DFT results

formula & space group & method & result & experiment \\
\hline
ThZrO4 & P2/c & HSEsol & calculated minimum vertical gap between the valence and conduction bands 6.11 eV; ρ 8.12 g/cm3; decomposition energy (negative if stable) 48 meV atom⁻¹ & - \\
Cs2O & P63/mmc & HSE06+D3 & calculated minimum vertical gap between the valence and conduction bands 2.95 eV; calculated Eg (with SOC) 2.33 eV; ρ 5.23 g/cm3; decomposition energy (negative if stable) 93 meV atom⁻¹ & Cs2O (R-3m): smallest direct gap = 2.2 eV (powder, 4.2 K, optical absorption), band gap = 2.0 eV, density = 4.65 g/cm³ \\
TcGaGe & Cmcm & PBEsol & calculated minimum vertical gap between the valence and conduction bands 0.28 eV & - \\
(As₂H₄)(H₂S)₆(As₄S₄)₄ & P-1 & HSE06 & calculated minimum vertical gap between the valence and conduction bands 2.83 eV & - \\
SrAl2C2 & P63/mmc & HSE06 & calculated minimum vertical gap between the valence and conduction bands 2.17 eV; calculated Eg (with SOC) 1.55 eV & - \\
Mg4Se3S & Pm-3m & r²SCAN+rVV10 & calculated minimum vertical gap between the valence and conduction bands 2.59 eV & - \\
HgBeTe₂ & I-42d & HSE06 & calculated minimum vertical gap between the valence and conduction bands 1.63 eV; calculated Eg (with SOC) 1.37 eV & - \\
CsTiO(OH)3 & R-3m & HSEsol & calculated minimum vertical gap between the valence and conduction bands 6.58 eV; calculated Eg (with SOC) 6.54 eV; ρ 3.10 g/cm3; decomposition energy (negative if stable) 46 meV atom⁻¹ & - \\
RuReSiO₈ & C222₁ & HSE06 & calculated minimum vertical gap between the valence and conduction bands 2.23 eV; calculated Eg (with SOC) 2.18 eV & - \\
Nb2O5 & C2/m & HSE06 & calculated minimum vertical gap between the valence and conduction bands 4.09 eV & Nb2O5 (orthorhombic, Pbam): band gap = 3.5 eV \\
Li6MgTe4 & P42/nmc & HSE06 & calculated minimum vertical gap between the valence and conduction bands 3.34 eV & - \\
chalcopyrite BeGeP₂ & - & HSE06 & calculated minimum vertical gap between the valence and conduction bands 1.92 eV; calculated Eg (with SOC) 1.58 eV & - \\
As₂O₃ & Pna2₁ & HSE06 & calculated minimum vertical gap between the valence and conduction bands 5.35 eV; calculated Eg (with SOC) 5.30 eV & As2O3 (monoclinic, P21/c): band gap = 4.0 eV \\
MgPt(BO₃)₂ & R-3 & HSE06 & calculated minimum vertical gap between the valence and conduction bands 4.24 eV; calculated Eg (with SOC) 4.16 eV & - \\
La₂TeO₆ & P1 & HSE06 & calculated minimum vertical gap between the valence and conduction bands 4.86 eV & La2TeO6 (P212121): optical gap = 4.3 eV (roughly, at an unstated temperature, from a diffuse-reflectance Tauc plot, on a powder) \\
Ba₃Sc₂O₆ & R-3c & HSE06 & calculated minimum vertical gap between the valence and conduction bands 4.80 eV; calculated Eg (with SOC) 4.79 eV & - \\
stannite Cu₂CdGeSe₄ & - & HSE06 & calculated minimum vertical gap between the valence and conduction bands 0.93 eV; calculated Eg (with SOC) 0.85 eV; ρ 5.58 g/cm3; decomposition energy (negative if stable) -13 meV atom⁻¹ & band gap = 1.2 eV (α, stannite type), band gap = 1.29 eV (stannite, 300 K, indirect), density = 5.45 g/cm³ (α, stannite type) \\
La₄Bi₂O₉ & P1 & r2SCAN & calculated minimum vertical gap between the valence and conduction bands 3.07 eV & - \\
Cd6(SH)S5Cl & Pmc21 & HSE06+D3 & calculated minimum vertical gap between the valence and conduction bands 2.36 eV; calculated Eg (with SOC) 2.34 eV; ρ 4.58 g/cm3; decomposition energy (negative if stable) 33 meV atom⁻¹ & - \\
W2O7 & I-4 & HSE06 & calculated minimum vertical gap between the valence and conduction bands 3.51 eV & - \\
Zn2Be3Te5 & C2 & r2SCAN & calculated minimum vertical gap between the valence and conduction bands 2.89 eV & - \\
sulvanite Cu₃TaS₄ & - & HSE06 & calculated minimum vertical gap between the valence and conduction bands 3.48 eV; calculated Eg (with SOC) 2.93 eV; ρ 4.78 g/cm3; decomposition energy (negative if stable) -88 meV atom⁻¹ & band gap = 2.75 eV (sulvanite) \\
BaTiO₃ & Amm2 & HSE06 & calculated minimum vertical gap between the valence and conduction bands 4.19 eV & BaTiO3 (P4mm): smallest direct gap = 3.05 eV (298 K, optical absorption) \\
Cu2SnSeS2 & Cmc21 & HSE06 & calculated minimum vertical gap between the valence and conduction bands 0.60 eV; calculated Eg (with SOC) 0.60 eV & - \\
Hg₃ZnF₄ & P2₁/c & HSE06 & calculated minimum vertical gap between the valence and conduction bands 2.70 eV & - \\
NaMgAlH₆ & P321 & HSE06 & calculated minimum vertical gap between the valence and conduction bands 3.79 eV & - \\
BaCuTeF & P2₁/m & r2SCAN & calculated minimum vertical gap between the valence and conduction bands 1.35 eV & BaCuTeF (P4/nmm): band gap = 2.3 eV (298 K, bulk sample) \\
Cs₂Te₂ & Cmce & r²SCAN+rVV10 & calculated minimum vertical gap between the valence and conduction bands 1.70 eV & - \\
Ca₁₁As₄Se₅ & P-1 & HSE06 & calculated minimum vertical gap between the valence and conduction bands 0.99 eV; calculated Eg (with SOC) 0.98 eV & - \\
SrO & P6₃/mmc & HSE06 & calculated minimum vertical gap between the valence and conduction bands 4.53 eV; calculated Eg (with SOC) 4.53 eV & SrO (Fm-3m): band gap = 5.77 eV; SrO (NaCl structure, Fm-3m): smallest direct gap = 5.79 eV (2 K, at X) \\
NaRhP₂O₇ & P2₁/c & HSE06 & calculated minimum vertical gap between the valence and conduction bands 3.66 eV & - \\
Cu₃Ta₂O₈ & P-1 & HSE06 & calculated minimum vertical gap between the valence and conduction bands 3.44 eV & - \\